First-principles data

crystal; space group; case; functional; remark; result; measured
FeB-type ThSi; -; -; HSE06+D3; -; "lattice constant a 7.825 Å; lattice constant b 4.065 Å; lattice constant c 5.825 Å"; a = 7.88, b = 4.15, c = 5.89 Å (diffraction, on the paper's own axes)
CaFeSi2O6; C2/c; -; r²SCANh; -; "lattice constant a 9.825 Å; lattice constant b 8.993 Å; lattice constant c 5.235 Å; cell angle β 104.58 degrees"; a = 9.843, b = 9.007, c = 5.24 Å (1.4 K, powder neutron diffraction, on the paper's own axes)
rock-salt LaTe; Fm-3m; -; optB88-vdW; -; lattice constant a 6.482 Å; a = 6.435 Å
lead hexaferrite (PbFe12O19); -; -; RPBE; -; "lattice constant a 5.939 Å; lattice constant c 23.476 Å"; a = 5.88, c = 23.02 Å (β, hexagonal)
CaZnOS; P63mc, no. 186; -; PBEsol; -; "lattice constant a 3.726 Å; lattice constant c 11.251 Å"; a = 3.757, c = 11.404 Å
NiTa2O6; P42/mnm, no. 136; -; LDA; -; "lattice constant a 4.678 Å; lattice constant c 8.921 Å"; a = 4.716, c = 9.116 Å (50 K, neutron powder diffraction)
α-MnS; Fm-3m; -; PBE+U; -; lattice constant a 5.277 Å; a = 5.223 Å (rock salt, 298 K, X-ray diffraction)
SrO2; I4/mmm, no. 139; -; r²SCANh; -; "lattice constant a 3.532 Å; lattice constant c 6.649 Å"; a = 3.567, c = 6.616 Å (tetragonal CaC2 type)
HoPt3; Pm-3m; -; vdW-DF2; -; lattice constant a 4.250 Å; a = 4.058 Å (ordered Cu3Au type)
1T-TiS2; P-3m1, no. 164; -; optB88-vdW; -; "lattice constant a 3.417 Å; lattice constant c 5.738 Å"; a = 3.407, c = 5.695 Å (1T, CdI2-type)
NaV2O4; C2/c, no. 15; -; HSEsol; -; "lattice constant a 11.733 Å; lattice constant b 5.742 Å; lattice constant c 4.999 Å; cell angle β 107.31 degrees"; -
Rb5Li6B11O22; C2; -; r2SCAN; -; "lattice constant a 11.659 Å; lattice constant b 7.115 Å; lattice constant c 13.791 Å; cell angle β 106.99 degrees"; -
Sb5O7I; P21/c, no. 14; -; optB88-vdW; -; "lattice constant a 6.858 Å; lattice constant b 12.713 Å; lattice constant c 13.588 Å; cell angle β 121.27 degrees"; -
K3SmGa3B12S12I; P6322; -; rVV10; -; "lattice constant a 12.872 Å; lattice constant c 9.387 Å"; a = 12.921, c = 9.318 Å (293 K, diffraction)
α-MnSO4; -; -; MS2; -; "lattice constant a 5.269 Å; lattice constant b 8.073 Å; lattice constant c 6.810 Å"; a = 5.267, b = 8.046, c = 6.848 Å (diffraction, on the paper's own axes)
sulvanite-type Cu3NbSe4; -; -; PBE0; -; lattice constant a 5.734 Å; a = 5.655 Å (powder XRD)
Bi2Ge3O9; P63/m, no. 176; -; optB86b-vdW; -; "lattice constant a 6.984 Å; lattice constant c 9.953 Å"; a = 7.006, c = 9.786 Å (diffraction)
Na2ZnGe2S6; Cc, no. 9; -; HSE06; -; "lattice constant a 7.422 Å; lattice constant b 12.489 Å; lattice constant c 11.691 Å; cell angle β 102.67 degrees"; -
rocksalt TmTe; Fm-3m, no. 225; 4f electrons in the valence; PBEsol+U; -; lattice constant a 6.272 Å; a = 6.366 Å (X-ray diffraction)
Cs2CuCl4; Pnma, no. 62; -; r²SCAN+U+rVV10; -; "lattice constant a 9.674 Å; lattice constant b 7.489 Å; lattice constant c 12.217 Å"; a = 9.65, b = 7.48, c = 12.26 Å (orthorhombic, single crystal, 0.3 K, Pnma setting, diffraction, on the paper's own axes)
Fe2CoGa; F-43m; -; r2SCAN; -; lattice constant a 5.728 Å; -
gamma-TiAl; P4/mmm; -; r2SCAN; -; "lattice constant a 2.810 Å; lattice constant c 4.075 Å"; TiAl (tetragonal P4/mmm): a = 2.826, c = 4.074 Å (phase in multiphase Dy-doped Ti-Al alloy, XRD Rietveld refinement)
chalcopyrite MgSiP2; -; -; BEEF-vdW; -; "lattice constant a 5.736 Å; lattice constant c 10.296 Å"; a = 5.72, c = 10.11 Å
BaV2O6·H2O; P212121, no. 19; -; PBE0; -; "lattice constant a 7.394 Å; lattice constant b 9.001 Å; lattice constant c 10.101 Å"; -
ErPdBi; F-43m, no. 216; -; optB88-vdW; -; lattice constant a 6.673 Å; a = 6.595 Å (300 K, powder X-ray diffraction)
BaSnS2; P21/c, no. 14; -; BEEF-vdW; -; "lattice constant a 6.228 Å; lattice constant b 12.577 Å; lattice constant c 6.360 Å; cell angle β 94.51 degrees"; a = 6.092, b = 12.162, c = 6.246 Å (monoclinic, P21/c setting, powder XRD, on the paper's own axes)
CdCl2-type CoCl2; -; -; revTPSS; it relaxed far from the starting structure; "lattice constant a 3.545 Å; lattice constant c 21.382 Å"; a = 3.553, c = 17.41 Å (CdCl2 type, 298 K)
defect chalcopyrite HgGa2S4; -; -; HSEsol; -; "lattice constant a 5.517 Å; lattice constant c 10.189 Å"; a = 5.507, c = 10.23 Å (tetragonal)
Sr2Si5N8; Pmn21, no. 31; -; MS2; -; "lattice constant a 5.696 Å; lattice constant b 6.834 Å; lattice constant c 9.315 Å"; -
C16 Zr2Ni; I4/mcm, no. 140; -; PBE; -; "lattice constant a 6.504 Å; lattice constant c 5.233 Å"; a = 6.49, c = 5.27 Å (CuAl2 type)
Ba3Zr2S7; P42/mnm; -; revPBE; -; "lattice constant a 7.200 Å; lattice constant c 25.644 Å"; a = 7.071, c = 25.418 Å (n=2 Ruddlesden-Popper, tetragonal, single crystal, 100 K, single-crystal X-ray diffraction)
monoclinic Cu2GeS3; -; -; r²SCANh; -; "lattice constant a 6.421 Å; lattice constant b 11.234 Å; lattice constant c 6.422 Å; cell angle β 108.77 degrees"; a = 6.44, b = 11.32, c = 6.43 Å (on the paper's own axes)